Crystal & Symmetry & Case & experiment & Theory & Remark & Result \\
\hline
trigonal ordered NbSe0.75S1.25 & P3m1 & - & - & r²SCAN & doubtful: it includes the strain energy of another functional's geometry & E_form -1.10 eV/atom \\
tetragonal MnAlPb & P4/nmm & - & - & PET-OMat-S (machine-learned potential) & - & single-crystal elastic constant C44 39.88 GPa; νH 0.202; speed of sound (longitudinal, polycrystalline) 3.266 km/s; transverse sound velocity vt of the polycrystalline aggregate 1.996 km/s; Debye temperature ΘD from the average sound velocity 243.6 K \\
rhombohedral PbRhF6 & R-3m & - & - & r2SCAN+rVV10 & - & N(E) within ~0.2 eV of EF 0.689 states/eV per atom; spin polarization near the Fermi level -99.17 %; largest local spin magnetic moment μ_spin 0.662 Bohr magnetons \\
CoPtAgCu & Pmm2 & on the lattice of CoNiAgCu & - & r²SCAN & - & bulk elastic modulus 280 GPa \\
open-framework Si (Si24) & Cmcm & +0.8% uniaxial strain along [001] & unstrained Si (Cmcm): smallest direct gap 1.51 eV (single crystal, optical absorption) & r2SCANh & - & calculated direct band gap 1.233 eV \\
trigonal MgZn2O3 & P-3m1 & biaxial ε∥ = +1.6%, (0001) plane & - & PBEsol & - & V/N 9.8 Å³/atom \\
Zr4FeCu3 & P4/mmm & - & - & EAM (force field) & - & V/N 16.1 Å³/atom \\
tetragonal SmFeGe & P4/nmm & - & - & PBEsol+DMFT & - & largest persistent d-electron local moment in the paramagnet 0.495 Bohr magnetons; instantaneous d-shell moment (maximum over sites) 1.827 Bohr magnetons; quasiparticle mass enhancement 1/Z 1.413 \\
monoclinic Ta3SBr7 & Cm & -1.5% axial strain in the [010] direction & - & OFR2 & - & reflectance R at λ = 589 nm 25.96 %; n(589 nm) 3.039; imaginary refractive index (589 nm) 0.325; n(193 nm) 2.620; imaginary refractive index (193 nm) 1.372 \\
triclinic C3H3N7S3 & P-1 & - & - & HSE06+D3(BJ) & doubtful & reciprocal of the direction-averaged inverse hole effective mass 4.630 m₀ \\
monoclinic ordered Li2HfSe2.5S0.5 & Pm & - & - & PET-OMat-S (machine-learned potential) & - & V/N 20.5 Å³/atom \\
monoclinic K4ThO4 & C2/m & - & - & SCAN & - & me* 0.73 m₀ \\
cubic ordered Mg0.5Zn0.5Sc2Se4 & F-43m & (001) biaxial strain, ε∥ = +1%, ε⊥ = 0 & - & PBEsol & - & total energy per atom referenced to zero strain 1.811 meV/atom; average in-plane stress (σxx + σyy)/2 (tensile > 0) 1.355 GPa \\
Sc3Pd2Al4 & P-6 & - & - & PET-OMAD-S (machine-learned potential) & - & Hill-averaged shear modulus GH 35.33 GPa; Hill-averaged Young's modulus 94.16 GPa; single-crystal elastic constant C11 156.2 GPa; single-crystal elastic constant C12 53.02 GPa; single-crystal elastic constant C13 89.97 GPa; single-crystal elastic constant C33 90.97 GPa \\
monoclinic CdSr2O3 & C2/c & - & - & PBEsol & - & E_form -2.22 eV/atom \\
tetragonal Ag3CuS2 & I4_1/a & - & - & r²SCAN & - & E_form -0.15 eV/atom \\
tetragonal VAg6In & P4/mmm & - & - & HSE06 & not the ground state & softest optical mode frequency at q = 0 (negative if unstable) -58.86 cm⁻¹ \\
orthorhombic mercury dibromide & Cmc2_1 & - & volume 32.73 Å³/atom (diffraction) & optB88-vdW & doubtful: it relaxed to a cell whose proportions differ from the given one's by over 8% & V/N 28.4 Å³/atom \\
TiNb2Ru4Al & R-3m & R-3m order with 50% unlike pairs & - & SG4 & doubtful: it includes the strain energy of another functional's geometry & E_form -0.54 eV/atom \\
tetragonal VCo4Al3 & P4/mmm & - & - & PBEsol & - & V/N 11.4 Å³/atom \\
triclinic C2H6N10S2 & P-1 & biaxial ε∥ = -0.5%, (001) plane & - & HSE06+BSE & - & binding energy E_bind of the lowest momentum-direct exciton 1.335 eV; first bright exciton energy EX 2.194 eV \\
tetragonal Ti2RuNi2Si5 & P4/mmm & - & - & PBEsol & - & V/N 12.6 Å³/atom \\
monoclinic C4H8Cl2N8Zn & P2_1/c & external pressure of 1.5 GPa & C4H8Cl2N8Zn (P21/c) at ambient pressure: volume 12.12 Å³/atom (293 K, diffraction) & r2SCAN+D3(BJ) & - & V/N 10.5 Å³/atom \\
PbHgTe2 & Amm2 & - & - & LDA & - & calculated band-gap energy 0.00 eV \\